First-principles data

As measured, Cu (Fm-3m) has a volume of 11.58 Å³/atom (diffraction). We ran DFT (r2SCAN) on Cu (space group #225) and found that its volume is 11 Å³ per atom. When Sr2BiTaO6 (space group P4/mmm) (at 3 GPa) is calculated with SevenNet-l3i5 (machine-learned potential), the volume is 15 Å³ per atom. When MnFeCo2 (space group P4mm) (-1% uniaxial strain along [100]) is calculated with MEAM (force field), the volume is 11 Å³ per atom. We ran CHGNet 0.3.0 (machine-learned potential) on HfWO5 (space group #6) (-3% (100) biaxial strain) and found that its volume is 14 Å³ per atom. When LaIrGe3 (space group #107) (at p = 2 GPa) is calculated with DFT (PBE), the volume is 20 Å³ per atom. When BaSrTi2O6 (space group #225) is calculated with DFT (LDA) (remark: doubtful: the cells may differ in a second way, such as a distortion that only some of them made, so their differences needn't come from the stated change), the volume is 12 Å³ per atom. In experiments on InSb (F-43m), the volume is 33.85 Å³/atom (diffraction). We ran DFT (r2SCAN) on wurtzite InSb (space group P63mc) and found that its volume is 35 Å³ per atom. We ran DFT (LDA) on SnSiS4 (space group #115) and found that its volume is 22 Å³ per atom. When Co3Cu2 (space group P3m1) (+1% biaxial strain in the (0001) plane) is calculated with MEAM (force field), the volume is 12 Å³ per atom. We ran DFT (LDA) on TaNbN2 (space group P3m1) and found that its volume is 13 Å³ per atom. We ran PBE+D3(BJ) on WMoS3Se (space group #156) and found that its volume is 18 Å³ per atom. When YAlSe3 (space group #221) (at p = 2.5 GPa) is calculated with DFT (PBE), the volume is 23 Å³ per atom. We ran PBE+D3(BJ) on TaMoSSe3 (space group #156) (+2% (0001) biaxial strain) and found that its volume is 21 Å³ per atom. When AgAu2Sb (space group #166) (at p = 4.5 GPa) is calculated with DFT (PBEsol), the volume is 18 Å³ per atom. We ran PBE+D3(BJ) on LiICl2 (space group #166) (at p = 4.5 GPa) and found that its volume is 24 Å³ per atom. When zinc-blende SiGe (space group #216) (-1.5% (001) biaxial strain) is calculated with DFT (PBEsol), the volume is 21 Å³ per atom. In the lab, PtZn (P4/mmm) shows a volume of 14.40 Å³/atom (diffraction). We ran PET-OMAD-S (machine-learned potential) on L10 PtZn (space group P4/mmm) and found that its volume is 14 Å³ per atom. When HfZr2Nb2N5 (space group #8) (-1.5% [010] uniaxial strain) is calculated with DFT (PBEsol), the volume is 11 Å³ per atom. When Ba2CaOsO6 (Fm-3m) at ambient pressure is measured, the volume is 14.60 Å³/atom (diffraction). When Ba2CaOsO6 (space group Fm-3m) (at 3 GPa) is calculated with DFT (PBEsol), the volume is 14 Å³ per atom. We ran CHGNet 0.3.0 (machine-learned potential) on In2AlAs2Sb (space group Imm2) and found that its volume is 30 Å³ per atom. We ran DFT (r2SCAN) on BeAl2P2S (space group #187) and found that its volume is 19 Å³ per atom. When LiZrTa (space group #194) is calculated with DFT (r2SCAN), the volume is 18 Å³ per atom. When Mg4CuSe5 (space group #139) (-0.75% (001) biaxial strain) is calculated with DFT (PBEsol), the volume is 19 Å³ per atom. We ran DFT (LDA) on CaNi5 (space group P6/mmm) (remark: doubtful) and found that its volume is 13 Å³ per atom. When YNiC2 (space group #38) (-1% (001) biaxial strain) is calculated with LAK, the volume is 12 Å³ per atom. We ran rev-vdW-DF2 on TaWSSe3 (space group #156) (-2.4% (11-20) biaxial strain) and found that its volume is 20 Å³ per atom. We ran DFT (PBEsol) on ZrHfO4 (space group #14) (-0.75% [001] uniaxial strain) and found that its volume is 13 Å³ per atom. We ran DFT (PBEsol) on ZnSnN2 (space group #156) and found that its volume is 14 Å³ per atom. We ran PET-OMat-S (machine-learned potential) on SnSi6C7 (space group #119) and found that its volume is 11 Å³ per atom. When CdZn3S2Te2 (space group #35) (+2% (010) biaxial strain) is calculated with DFT (r2SCAN), the volume is 26 Å³ per atom. When Pb2ZrTiO6 (space group Pmm2) (-1.5% uniaxial strain along [100]) is calculated with SevenNet-0 (machine-learned potential), the volume is 15 Å³ per atom. When Ta3NbAs3P (space group #5) (+0.8% (001) biaxial strain) is calculated with DFT (PBE), the volume is 17 Å³ per atom.